Relaxed structures from a DFT study of cubic ZnS (F-43m) with Al on 3.12% of the Zn sites (8.0×10²⁰ cm⁻³); periodic array of neutral dopants, at the undoped r2SCAN lattice

They can include metastable forms, forms that only their symmetry keeps from distorting, and reference structures, such as a clean host or a free molecule. Many lattices were held, and may come from another functional.

A doped cell (1 Al, 32 S and 31 Zn atoms), relaxed in r2SCAN on the undoped crystal's lattice:
64
Lattice="10.7802 0 0 0 10.7802 0 0 0 10.7802" pbc="T T T"
Al 0.003 0.002 0.003
Zn 5.392 0.001 0.001
Zn 8.072 2.712 0.032
Zn 0.001 5.391 0.001
Zn 5.392 5.391 0.001
Zn 2.715 8.07 0.031
S 1.319 1.316 1.317
S 6.735 1.347 1.349
S 4.039 4.038 1.348
S 1.348 6.734 1.348
S 6.746 6.746 1.347
S 4.05 9.436 1.349
S 9.469 9.468 1.317
S 9.437 4.049 1.35
Zn 8.072 0.03 2.714
Zn 5.391 2.7 2.699
Zn 10.759 2.712 2.713
Zn 2.7 5.39 2.7
Zn 8.083 5.394 2.699
Zn 0.031 8.071 2.713
Zn 5.394 8.083 2.7
Zn 2.714 10.756 2.714
S 4.04 1.349 4.039
S 9.437 1.349 4.048
S 1.349 4.038 4.039
S 6.74 4.044 4.044
S 4.044 6.739 4.044
S 9.436 6.746 4.037
S 1.349 9.436 4.049
S 6.747 9.435 4.038
Zn 0 0.001 5.391
Zn 5.392 0 5.391
Zn 2.7 2.699 5.39
Zn 8.084 2.699 5.393
Zn 0 5.391 5.391
Zn 5.392 5.391 5.391
Zn 2.7 8.083 5.393
Zn 8.084 8.083 5.39
S 1.348 1.347 6.735
S 6.746 1.347 6.745
S 4.044 4.044 6.74
S 9.436 4.037 6.746
S 1.347 6.745 6.745
S 6.74 6.739 6.74
S 4.038 9.436 6.746
S 9.435 9.435 6.736
Zn 2.712 0.028 8.072
Zn 0.032 2.713 8.071
Zn 5.395 2.699 8.083
Zn 2.7 5.394 8.082
Zn 8.083 5.389 8.083
Zn 5.39 8.083 8.083
Zn 10.755 8.072 8.072
Zn 8.073 10.758 8.073
S 4.05 1.349 9.435
S 1.35 4.049 9.435
S 6.747 4.036 9.437
S 4.038 6.745 9.436
S 9.434 6.735 9.435
S 6.736 9.435 9.434
S 9.469 1.317 9.469
S 1.317 9.468 9.469
Zn 2.715 2.714 10.754
Zn 8.072 8.072 10.755
